Formula; Space group; Theory; Remark; Magnetic moment [μB/atom]; measured
Ni2GaGe2; No. 164; DFT (r2SCAN); -; 0.00; -
GeAs; I4mm; DFT (r2SCAN); -; 0.00; -
CsCuMgTe2; I-4m2; r2SCAN+rVV10; -; 0.00; -
manganese(II) molybdate (MnMoO4); No. 63; DFT (r2SCAN); -; 0.00; -
Ba5Hf12N18; No. 162; DFT (LDA); -; 0.00; -
Ni3Al4O9; No. 8; DFT (r2SCAN); -; 0.00; -
FrLi3Al8Sb4Te8; P1; r2SCAN+D4; -; 0.00; -
RbBiO3; No. 62; DFT (r2SCAN); -; 0.00; -
tribasic magnesium phosphate (Mg3(PO4)2); No. 64; DFT (r2SCAN); -; 0.00; -
La3Y3IrGa2; P-62m; DFT-PBEsol; -; 0.00; -
Mg2FeIr2; No. 12; DFT (r2SCAN); -; 0.00; -
orthorhombic strontium metaplumbate; -; DFT (r2SCAN); -; 0.00; -
K7LaIrTa7O24; No. 1; DFT (r2SCAN); -; 0.00; -
Mn2CoGa; No. 129; DFT (r2SCAN); -; 0.30; Mn2CoGa (F-43m): net moment 0.512 μB/atom (at 2 K, by magnetometry, on a single crystal)
Lu7AgGe4O20; No. 2; DFT (r2SCAN); -; 0.00; -
LiNb4O8; No. 2; DFT (r2SCAN); the magnetic order is undecided; 0.07; -